Computed values

DFT-PBEsol predicts that the (11-20) facet of CaZnOS (calcium zinc oxysulfide) (space group P63mc) (5.6-Å-thick slab) has a calculated Eg (direct) of 2.690 eV. Experiment gives bulk CaZnOS (P63mc) a band gap of 3.7 eV (experimental value quoted from Sambrook et al. 2007).
r²SCAN+D3(BJ)-ATM gives a B-on-Ga substitution (site 1 of 2) in GaAl3As4 (space group Cm) (1 of 4 replaced) an energy of substitution of 1.86 eV.
BEEF-vdW gives V2Mo2Si7Ge (space group Cm) a heat of formation of -0.38 eV per atom.
DFT (r2SCAN) predicts that the (10-10) surface of LuPtSn (space group P-62m) (19.1 Å film) has a density of electronic states g(E) within roughly 0.2 eV on either side of the Fermi level of 0.424 states/eV per atom.
hybrid DFT (HSE06) gives a neutral P antisite on the Ga site (site 1 of 4) in Ga6PAs5 (space group R3) (24 atoms per supercell) a calculated maximum bandgap in the neighbourhood of the Fermi energy of 0.458 eV and a calculated occupied-unoccupied gap of 0.258 eV.
vdW-DF-C09 predicts that MoInO4 (space group Cmmm) has a maximum spin magnetic moment on a single atom of 0.843 Bohr magnetons.
DFT (r2SCAN) predicts that FrAgF5 (space group C2/m) has a density of electronic states g(E) within roughly 0.2 eV on either side of the Fermi level of 0.075 states/eV per atom.
DFT-PBEsol predicts that Ga6PSb5 (space group C2) has a transverse wave speed cT in a polycrystalline solid of 2.493 km/s and a ΘD (elastic) of 274.9 K.
hybrid DFT (HSE06) gives a neutral Ba vacancy in BaAu2GeSn (space group P4/nmm) (30-atom cell, from the pure elements) (remark: doubtful: it includes the strain energy of another functional's geometry) a formation enthalpy of 3.86 eV.
CAM-B3LYP gives SnSi7Ge8 (space group Amm2) a calculated maximum bandgap in the neighbourhood of the Fermi energy of 3.622 eV and a calculated occupied-unoccupied gap of 3.622 eV.
HISS+SOC gives the (010) facet of Cs2TiF4Cl2 (space group C2/m) (10.3-Å-thick slab) an IP of 8.69 eV.
DFT (r2SCAN) gives As substituting for Mo in A15 Mo3Al (space group Pm-3n) (1 in 24) an energy of substitution of 1.89 eV.
PBEsol+D3(BJ) gives the (001) facet of Rb2MgCl2Br2 (space group I4/mmm) (8.4-Å-thick slab) (remark: doubtful: it includes the strain energy of another functional's geometry) a surface energy γ of 0.25 J/m^2.
PBEsol+DMFT gives Fe5Pt2Ni5 (space group C2/m) a calculated band gap of 0.00 eV.
r²SCAN+rVV10 predicts that the (110) facet of Mg2NbIr (space group F-43m) (18.0-Å-thick slab) (remark: doubtful: it includes the strain energy of another functional's geometry) has a surface energy γ of 1.96 J/m^2.
DFT (r2SCAN) gives a Fe-on-Ga substitution in Ni2GaO4 (space group I41/amd) (1 of 4 replaced) an energy of substitution of 1.41 eV.